DFT results

defect chalcopyrite mercury gallium selenide (space group I-4) (-0.75% uniaxial strain along [001]) was studied in HSE06@PBE, where its calculated VBM–CBM gap equals 1.80 eV. Measurements on unstrained HgGa2Se4 (I-4) find a band gap of 1.95 eV. ordered Ge0.5Si0.5C (space group P3m1) (on the lattice of SnSiC2) was studied in HSE06@PBE, where its calculated direct band gap equals 3.705 eV. Within PBE+D2, MnCoOS (space group Cm) is found to have a magnetic moment of 0.00 Bohr magnetons per atom. rock-salt TlBr (space group Fm-3m) (on the lattice of TlI) was studied in r2SCAN meta-GGA, where its mean clamped-ion dielectric constant equals 3.834, its zero-frequency electronic refractive index (directional average) equals 1.958 and its optical anisotropy Δn (n_e − n_o) equals 0.000. As measured, unstrained TlBr (Pm-3m) has an electronic permittivity of 5.4 (square of refractive index) and a refractive index of 2.37. Within CHGNet 0.3.0 (machine-learned potential), LaCuTi2O6 (space group P4/mmm) is found to have a mean atomic volume of 11.9 A^3/atom. Sb2S3 (space group C2/m) was studied in PET-OMAD-S+D3(BJ) (machine-learned potential), where its formation energy from the elements equals -0.37 eV per atom. When Sb2S3 (Pnma) is measured, the formation enthalpy is -141.8 kJ/mol (298 K). MoCoAl10 (space group R-3) was studied in EAM (force field) (remark: doubtful: it relaxed to a cell whose proportions differ from the given one's by over 8%), where its incompressibility equals 77 GPa. L12 Cu3Ag (space group Pm-3m) (+2% biaxial strain in the (001) plane) was studied in EAM (force field), where its strain energy equals 3.565 meV atom⁻¹ and its average in-plane stress (tensile positive) equals 1.979 GPa. A 2D form of TiSSe (+3% biaxial strain in its plane) was studied in GFN1-xTB (tight binding) (remark: without LO-TO splitting), where its ω_max(Γ) equals 284 1/cm. Within DFT (PBEsol), tantalum(V) oxide (Ta2O5) (space group Pmmn) (+3% uniaxial strain along [001], other dimensions held) is found to have a direction-averaged hole mass m_h (harmonic mean) of 2.416 m₀, a strain energy of 12.43 meV atom⁻¹ and a uniaxial stress σ (positive in tension) of 8.999 GPa. Ru3Rh (space group Pm-3m) (+1% biaxial strain in the (110) plane) was studied in DFT (PBEsol), where its mean atomic volume equals 13.6 A^3/atom. Within rigid-ion Morse (force field), ordered SrZr0.5Ti0.5O3 (space group I4/m) is found to have a mean atomic volume of 13.1 A^3/atom.